Pb3O4 (P42/mbc): theory against experiment

Lattice constant c. Calculations give 6.775 Å with GGA-PBE, 6.696 Å with revTPSS, 6.721 Å with rev-vdW-DF2, 6.548 Å with HSE06+D3, 6.848 Å with RPBE, 6.605 Å with PBE0, 6.945 Å with vdW-DF2, 6.67 Å with GGA-PBEsol, 6.609 Å with HSE, 6.705 Å with optB86b-vdW, 6.81 Å with rVV10, 6.645 Å with r²SCAN, 6.648 Å with MS2 and 6.601 Å with LDA. Measurements give 6.56 Å (minium), 6.58 Å (PbPb2O4 type) and 6.565 Å (minium).

Density. Calculations give 8.74 g/cm³ with r2SCANh, 8.67 g/cm³ with r²SCAN, 8.748 g/cm³ with GGA-PBEsol, 8.88 g/cm³ with r2SCAN+rVV10 and 8.61 g/cm³ with HSE. Experiment gives 8.926 g/cm³ (minium, 298 K, X-ray density), 9100 kg/m³, or 9.1 g/cm³ (minium) and 8.9 g/cm³ (minium, tetragonal).

Highest zone-center phonon (calculated without LO-TO splitting). Calculations give 561 cm⁻¹ with r²SCAN and 575 cm⁻¹ with r2SCANh. Measurements give 548 cm⁻¹ (minium, powder, 295 K, micro-Raman).

Formation energy. Calculations give -1.078 eV/atom with SevenNet-0 (machine-learned potential), -1.231 eV/atom with vdW-DF2, -1.056 eV/atom with GGA-PBEsol, -0.967 eV/atom with HSE, -1.003 eV/atom with MS2, -0.98 eV/atom with HSE06+D3, -1.166 eV/atom with r²SCAN, -1.016 eV/atom with GGA-PBE, -1.049 eV/atom with PBE+D3, -1.089 eV/atom with BLYP, -1.121 eV/atom with optB86b-vdW, -1.235 eV/atom with LDA, -1.199 eV/atom with r2SCAN+D4 and -0.991 eV/atom with PBE0. Experiment gives -171.7 kcal/mol, or -1.064 eV/atom (formation enthalpy, red lead, 298 K) and -734.7 kJ/mol, or -1.088 eV/atom (formation enthalpy, tetragonal, 298 K).

Band gap. Calculations give 2.47 eV with G0W0 from r2SCAN, plus r2SCAN's shift by spin-orbit coupling, on the r2SCAN structure, 1.19 eV with vdW-DF3-opt1, 1.17 eV with GGA-PBEsol, 2.46 eV with G0W0 with spin-orbit coupling, 1.19 eV with LDA, 2.68 eV with DD-RSH-CAM with spin-orbit coupling, 2.09 eV with HSE, 2.23 eV with GW (G0W0 from r2SCAN), 2.09 eV with HSE06, on the r2SCAN structure, 2.44 eV with B3LYP, 1.14 eV with revPBE, 2.16 eV with HSEsol, 2.03 eV with HSE06 with spin-orbit coupling and 2.85 eV with PBE0. Measurements give 2.14 eV (red lead).

Lattice constant a. Calculations give 9.182 Å with revPBE, 9.04 Å with GGA-PBE, 8.815 Å with r2SCAN+rVV10, 8.893 Å with r2SCANh, 9.101 Å with B3LYP, 8.7 Å with LDA, 8.883 Å with PBE+D3, 8.834 Å with vdW-DF-cx, 8.925 Å with AM05, 8.902 Å with r²SCAN, 8.939 Å with PBE0, 9.232 Å with RPBE, 8.877 Å with revPBE+D3 and 8.834 Å with GGA-PBEsol. Measurements give 8.815 Å (tetragonal), 8.815 Å (minium) and 8.811 Å.

Cohesive energy. Calculations give 4 eV/atom with r²SCAN and 4.16 eV/atom with r2SCAN+rVV10. Measurements give 3.3927 eV per atom (tetragonal, 0 K).

Volume. Calculations give 18.77 Å³/atom with r²SCAN, 20.85 Å³/atom with RPBE, 19.89 Å³/atom with B3LYP, 18.56 Å³/atom with GGA-PBEsol, 18.85 Å³/atom with PBE0, 17.94 Å³/atom with HSE06+D3, 18.59 Å³/atom with SCAN, 19.16 Å³/atom with optB88-vdW, 18.93 Å³/atom with PBE+D3, 19.7 Å³/atom with PET-OMat-S (machine-learned potential), 19.61 Å³/atom with LAK, 17.84 Å³/atom with LDA, 19.78 Å³/atom with GGA-PBE and 18.88 Å³/atom with HSE. In the lab it is 18.20 Å³/atom (293 K, diffraction).

Static dielectric constant. Calculations give 14.9 with r2SCANh and 15.6 with r²SCAN. In the lab it is 20 (powder, 300 K, dielectric measurement).